Computed values

monoclinic ordered Hf₀.₂₅Zr₀.₂₅Ti₀.₅O₂ (Cm, #8)
functional: PBE0
calculated electronic band gap: 5.20 eV

Y2ScTiO6 (I4/m)
functional: r2SCAN
calculated electronic band gap: 0.00 eV

trigonal barium strontium tantalum oxide (Ba₃SrTa₂O₉) (P-3m1, #164)
functional: r2SCAN+rVV10
calculated electronic band gap: 3.90 eV

hexagonal indium aluminum carbide (InAl₃C₃) (P-6m2, #187)
functional: PBE
calculated electronic band gap: 0.00 eV

tetragonal magnesium orthosilicate (I4/mmm, #139)
functional: HSE06
calculated electronic band gap: 5.18 eV
experiment: Mg2SiO4 (forsterite, Pnma): band gap = 8.7 eV (300 K, normal-incidence specular reflectance)

rhombohedral ordered LiTa₀.₅Nb₀.₅S₃ (R3, #146), (0001) in-plane biaxial strain of +2%
functional: RPBE
calculated electronic band gap: 0.96 eV

hexagonal indium monotelluride (P6₃/mmc, #194)
functional: PBE0
calculated electronic band gap: 1.48 eV
experiment: InTe (P63/mmc): band gap = 1.8 eV (film, 2 layers, scanning tunnelling spectroscopy)

orthorhombic perovskite barium titanate, +3% uniaxial deformation along [100]
functional: PBE
calculated electronic band gap: 2.16 eV
experiment: unstrained BaTiO3 (tetragonal perovskite): band gap = 3.2 eV (approximate value)